According to r2SCAN, MnFe₂Ni₃ (space group P4/mmm) has a lowest zone-centre optic mode frequency (negative when imaginary) of 131.6 cm^-1. At the PBEsol level, ordered HfGa₀.₅Al₁.₅ (space group R3̄m) shows a ρ(300 K) of 30.5 μΩ cm. At the BEEF-vdW level, V₃ZrS₅Te₃ (space group P3m1) shows a ΔE_f of -0.79 eV/atom. At the PBEsol level, MgCdZn₃Se₅ (space group Imm2) shows an electron band mass of 0.10 m_e. According to mBEEF, AgCu2Al (space group P-6m2) has a ΔE_f of -0.07 eV/atom. At the PBEsol level, ZnPb₂SnTe₄ (space group P2/m) shows a ΔE_f of -0.26 eV/atom. Experimentally, unstrained KCoO2 (P4/nmm) has a volume of 14.36 Å³/atom (diffraction). At the PET-OMat-S (machine-learned potential) level, KCoO₂ (space group P4/nmm) (+1% biaxial strain in the (001) plane) (remark: not the ground state) shows an average volume per atom of 15.1 Å³/atom. At the HSE06 level, BaRh2As2 (space group I4/mmm) (on the lattice of BaRh2P2) shows a theoretical VBM–CBM gap of 0.00 eV. According to PBEsol, Ga₂Al₄N₃As₃ (space group Cm) has a theoretical VBM–CBM gap of 0.00 eV. According to PET-OMat-S (machine-learned potential), LiCuInGaTe4 (space group I-4) has a Θ_D (elastic) of 187.2 K. At the PET-MAD-S 1.6+D3(BJ) (machine-learned potential) level, Rb3HCl2 (space group P-3m1) shows a ΔE_f of -1.62 eV/atom. At the MGGAC level, SnPtS₂Se₂ (space group C2/m) (remark: doubtful) shows an electron band mass of 0.49 m_e. According to r2SCAN, La2Ag2SbP (space group P-6m2) has an average volume per atom of 24.9 Å³/atom. At the PBEsol level, La₃SnO (space group Pm3̄m) (+0.8% biaxial strain in the (001) plane) shows a density of states within about 0.2 eV of the Fermi energy of 0.975 states/eV per atom, a strain energy per atom of 1.540 meV atom⁻¹ and an avg. in-plane stress (+ = tension) of 1.215 GPa. According to r2SCAN, Mg₂Ni₄AsP₃ (space group Amm2) (+1.8% shear strain between [100] and [001]) has a nearest-neighbor distance averaged over all atoms of 2.357 Å, a min. As–1NN distance of 2.317 Å and a d_max from As to its first coordination shell of 2.362 Å. At the rev-vdW-DF2 level, Li₂InGaSe₄ (space group I4̄) (+2% uniaxial strain along [001]) shows an average volume per atom of 25.1 Å³/atom. According to r2SCAN, WAl3 (space group Pm-3m) has a lowest zone-centre optic mode frequency (negative when imaginary) of 197.9 cm^-1. At the PET-OMat-S (machine-learned potential) level, Ga₂SiS (space group I4̄2d) shows an arithmetic mean of the Voigt and Reuss shear moduli of 37.84 GPa, an E_VRH of 93.76 GPa, a single-crystal elastic constant C11 of 93.38 GPa, a single-crystal elastic constant C12 of 44.20 GPa, a single-crystal elastic constant C13 of 40.68 GPa and a single-crystal elastic constant C33 of 100.5 GPa. Experiment gives CsS (Immm) a volume of 43.97 Å³/atom (diffraction). At the PBEsol level, CsS (space group P6̄m2) shows an average volume per atom of 37.2 Å³/atom. At the DD-RSH-CAM level, Na₄BaSb₂ (space group R3̄m) shows a theoretical VBM–CBM gap of 1.28 eV. According to HSE06, Co₂CdGe₂ (space group C2/m) has a theoretical VBM–CBM gap of 0.00 eV. According to LDA (VWN), Ta₄Ni₅Ir₃ (space group C2/m) has a density of states within about 0.4 eV of the Fermi energy of 0.839 states/eV per atom. At the rev-vdW-DF2 level, K2MgGeSe4 (space group I-42m) shows a ΔE_f of -0.99 eV/atom. According to SCAN, Sr₂LaFeO₆ (space group Fm3̄m) (remark: not the ground state) has an average volume per atom of 14.0 Å³/atom. At the HSE06 level, CaB₂GeO₆ (space group R3̄) shows a theoretical VBM–CBM gap of 6.68 eV. According to r2SCAN, Sr₅LaMg₂Ag₄ (space group I4/mmm) has a single-crystal elastic constant C33 of 35.57 GPa, a single-crystal elastic constant C44 of 17.58 GPa, a polycrystalline Poisson's ratio ν (Hill average) of 0.292, a v_L (polycrystal) of 3.191 km s⁻¹, a polycrystalline transverse sound velocity of 1.730 km s⁻¹ and a Θ_D (elastic) of 182.2 K. When AlSb (F-43m) is measured, the volume is 28.86 Å³/atom (diffraction). At the PBEsol level, wurtzite AlSb (space group P63mc) shows an average volume per atom of 29.2 Å³/atom. At the MACE-MPA-0 (machine-learned potential) level, BaZn (space group Cmcm) (remark: doubtful: it relaxed to a cell whose proportions differ from the given one's by over 8%) shows a ΔE_f of -0.16 eV/atom. At the PBEsol+DMFT level, MnPt₅Fe₂ (space group I4/mmm) (remark: not the ground state) shows a largest long-lived d-shell local moment in the paramagnetic state of 4.033 μB and a largest instantaneous d-shell moment m_inst of 4.126 μB. At the TPSS level, BaMnZnF₆ (space group P312) (remark: doubtful: it includes the strain energy of another functional's geometry) shows a ΔE_f of -2.87 eV/atom. According to LDA, ordered Cd₀.₂Zn₀.₈S (space group R3m) (remark: doubtful: it includes the strain energy of another functional's geometry) has a ΔE_f of -0.82 eV/atom. According to LDA, magnesium boronitride (Mg₃BN₃) (space group P4/mmm) has a ΔE_f of -0.98 eV/atom.